Calculated properties

| Formula | Space group | System | measured | Theory | Remark | Result |
|---|---|---|---|---|---|---|
| MgPb4Se3Te2 | Cm | - | - | mBJ | - | hole effective mass (harmonic mean over directions) 0.244 m_e |
| Zr3Si3N8 | R3 | S substitutional on N (next to 3 Si), 1/16 substitution | - | GGA-PBEsol | - | a-axis lattice constant 9.573 Å; unit cell dimension c 6.611 Å; mean distance between the dopant and its 3 nearest neighbours 2.273 Å; relative change in volume per atom 7.140 % |
| BiSbTe3 | P2/m | sheet, 1 layer | - | r2SCAN+D3(BJ) | - | ionization potential 5.25 eV |
| SiSe2 | C2/c | Br substitutional on Se, 1/24 substitution | - | PET-OMat-S (machine-learned potential) | doubtful: it includes the strain energy of another functional's geometry | substitutional energy 0.66 eV |
| PdPtTe2 | P-3m1 | - | - | GGA-PBEsol | - | bulk modulus B0 125 GPa |
| SnGeSi4 | C2221 | - | - | LDA | doubtful: it relaxed to a cell whose proportions differ from the given one's by over 8% | V/N 22.2 A^3/atom |
| Ba2ZrSnO6 | Fm-3m | Nb substitutional on Sn, 1/4 substitution | undoped BaZr0.5Sn0.5O3 (alloy, Pm-3m): band gap = 4.2 eV (UV-vis diffuse reflectance at room temperature) | HSE03 | - | theoretical max. energy gap near EF 4.105 eV; theoretical energy of the lowest unoccupied state relative to the highest occupied state 0.000 eV; net spin magnetic moment per cell 1 μ_B; highest spin magnetic moment among all atomic sites 0.373 μ_B |
| Zr2TiN3 | P2/m | Hf substitutional on Zr (site 3 of 3), 1/8 substitution | - | PET-OMat-S (machine-learned potential) | - | substitutional energy -0.02 eV |
| MgGe2O5 | Cmcm | - | - | r²SCAN | - | bulk modulus B0 188 GPa |
| Zn2SiGeP4 | I-4 | - | - | optB86b-vdW+U | - | electron band mass 0.41 m_e |
| InGa2SbBi2 | P3m1 | neutral Bi-site vacancy (next to 3 Ga and 1 In), 24-atom cell, μi = μi(pure element) | - | LDA | doubtful: it includes the strain energy of another functional's geometry | defect formation enthalpy ΔHf 2.49 eV |
| PbGe2Si3C3Sn3 | Cm | - | - | MS2 | doubtful: it includes the strain energy of another functional's geometry | excess enthalpy over a mechanical mixture of Cm GeSiCSn and Cm PbSiCSn 64.73 meV atom⁻¹ |
| WMoS3Se | P3m1 | Cr substituting for Mo, 1 in 4 | - | PBE+D3(BJ) | doubtful | substitutional energy 0.71 eV |
| (001)-oriented Mg2ZnO3 surface | I4/mmm | 19.0-Å-thick slab | - | GGA-PBEsol | - | E_surf 0.96 J m⁻² |
| GeSe2 | I-42d | neutral O in an interstitial position, 24 atoms per supercell | - | GGA-PBE | - | maximum change in position of a host atom 0.654 Å |
| Ga3Al2Sb5 | Cm | neutral antisite Al on the Ga sublattice (site 3 of 3), 30-atom cell, μi = μi(pure element) | - | vdW-DF-cx | doubtful: it includes the strain energy of another functional's geometry | defect formation enthalpy ΔHf -0.06 eV |
| SnGeS2Se2 | C2/m | sheet, 1 layer | - | HSE06@PBE | - | ionization potential 6.29 eV |
| Mg3ICl5 | P31m | nanosheet, 1 monolayer | - | PBEsol+D3 | - | theoretical Eg 4.95 eV |
| (11-20)-oriented GaAl2PAs2 surface | P3m1 | 7.9-Å-thick slab | - | r²SCAN | - | EA 4.19 eV |
| HfSnGe2Si4O16 | C2 | - | - | GGA-PBE | - | electron band mass 0.75 m_e |
| (110)-oriented CoPdNi surface | I4mm | 5.5-Å-thick slab | - | EAM (force field) | - | E_surf 1.76 J m⁻² |
| Al2TeSe | - | Pb substitutional on Al (next to 1 Al and 3 Te) in a sheet, 1/18 substitution | - | revPBE+D3 | doubtful: the moment doesn't fit the electron count, so bands are partly filled on this k-mesh | net spin magnetic moment per cell 0.500 μ_B; highest spin magnetic moment among all atomic sites 0.063 μ_B |
| rock-salt MgSe | Fm-3m | - | - | GGA-PBE | - | V/N 20.8 A^3/atom |
| (0001)-oriented hexagonal La2O3 surface | P-3m1 | 18.5-Å-thick slab | - | PBE+D4 | doubtful: it includes the strain energy of another functional's geometry | E_surf 0.90 J m⁻² |
| 2H-SnS2 | - | nanosheet, 1 monolayer | SnS2 (P-3m1): ionisation energy = 6.44 eV (single crystal, 300 K, slight surface contamination, possible band bending, XPS) | r2SCAN+D3(BJ) | - | ionization potential 7.07 eV |
| InGaSe2 | P-6m2 | Pb substituting for In, 12.5% Pb | - | r2SCAN+D3(BJ) | - | a-axis lattice constant 3.896 Å; unit cell dimension c 16.63 Å; mean distance between the dopant and its 4 nearest neighbours 2.827 Å; relative change in volume per atom 1.213 % |
| InGa2AsSb2 | P3m1 | Sn substitutional on Sb (next to 1 Ga and 3 In), 1/8 substitution | - | BLYP | doubtful: it includes the strain energy of another functional's geometry | substitutional energy 0.63 eV |
| TiNbCN | R3m | Cl substitutional on C, 14.3% Cl-doped | - | r²SCAN | - | density of states within about 0.4 eV of the Fermi energy 0.403 states/eV per atom |
| (100)-oriented Mg4ZnO5 surface | C2/m | 17.2-Å-thick slab | - | rigid-ion Morse (force field) | - | E_surf 2.87 J m⁻² |
| B35 FeGe | - | neutral Ge-site vacancy (site 1 of 2), 36 atoms per supercell | - | GGA-PBE | - | mean radial displacement of the defect's first coordination shell (positive outward) 0.010 Å; maximum change in position of a host atom 0.056 Å |
| NiSiAs | F-43m | Ga substitutional on Si, 1/8 substitution | - | PET-OMat-S (machine-learned potential) | - | substitutional energy -0.50 eV |
| YSc2Al3N6 | Cm | - | - | AM05 | doubtful: it includes the strain energy of another functional's geometry | excess enthalpy over a mechanical mixture of C2/m YSc5N6 and C2/m YAl5N6 109.1 meV atom⁻¹ |